w-BN [P63mc], -2% biaxial strain in the (10-10) plane
functional: non-SCC DFTB (tight binding)
remark: without LO-TO splitting
highest-frequency Γ mode without LO–TO splitting: 1010 1/cm
observed: unstrained BN (hexagonal, AA' stacking, P63/mmc): highest zone-centre phonon 1366 cm⁻¹ (Raman spectroscopy)

tetragonal IrS2 [P42/mnm]
functional: PBEsol
remark: without LO-TO splitting
highest-frequency Γ mode without LO–TO splitting: 487 1/cm

hexagonal ScCaSiH [P-6m2]
functional: PBEsol
remark: without LO-TO splitting
highest-frequency Γ mode without LO–TO splitting: 1115 1/cm

hexagonal Li3P [P63/mmc]
functional: PBEsol
remark: without LO-TO splitting
highest-frequency Γ mode without LO–TO splitting: 489 1/cm

inverse perovskite PbBa3O
functional: PET-OMAD-S (machine-learned potential)
remark: without LO-TO splitting
highest-frequency Γ mode without LO–TO splitting: 148 1/cm

rock-salt LiI, +2% uniaxial strain along [001], other dimensions held
functional: MACE-MPA-0 (machine-learned potential)
remark: without LO-TO splitting
highest-frequency Γ mode without LO–TO splitting: 92 1/cm
observed: LiI (Fm-3m): highest zone-centre phonon 144 cm⁻¹ (film, far-infrared transmission)

CsCl-type AlRu, at 10 GPa
functional: PET-OMAD-S (machine-learned potential)
remark: without LO-TO splitting
highest-frequency Γ mode without LO–TO splitting: 346 1/cm

tetragonal Al5CuTa2 [P4/mmm]
functional: EAM (force field)
remark: without LO-TO splitting
highest-frequency Γ mode without LO–TO splitting: 311 1/cm